Computed values

berlinite aluminum phosphate was studied in DFT (PBE), where its V/N equals 13.8 A^3/atom. In experiments on it, the volume is 12.88 Å³/atom (298 K, diffraction).